DFT results

Crystal	Space group	Case	Theory	Remark	Result	measured
tetragonal TlSe (101) surface	-	8.1 Å thick layer	r2SCAN	-	specific surface energy 0.37 J/m^2	-
In2SeS	R3m	sheet, 1 layer	r²SCAN+D3(BJ)	-	energy of cleavage 0.26 J/m^2	-
GaInB2N4	Pm, #6	-	PBE	doubtful	hole effective mass mh* harmonically averaged over directions 0.693 m_e	-
Sn4Cu	Ccce, #68	-	WC	-	E_form 0.01 eV atom⁻¹	-
B2 CuSc	Pm-3m, #221	-	SevenNet-l3i5 (machine-learned potential)	-	V/N 17.3 Å^3/atom	volume = 17.26 Å³/atom (diffraction)
Pd	Fm-3m	neutral Pd interstitial, 27-atom cell, from the pure elements	PBEsol	doubtful	ΔEf 6.64 eV	-
AuNaTe	P6_3/mmc, #194	iodine-on-tellurium substitution, sublattice concentration 1/8	MACE-MPA-0 (machine-learned potential)	-	substitutional energy -0.03 eV	-
cubic ZrC (110) surface	-	5.0 Å thick layer	optB86b-vdW	-	electronic DOS in a window of about ±0.2 eV centered on the Fermi energy 0.535 states/eV per atom	-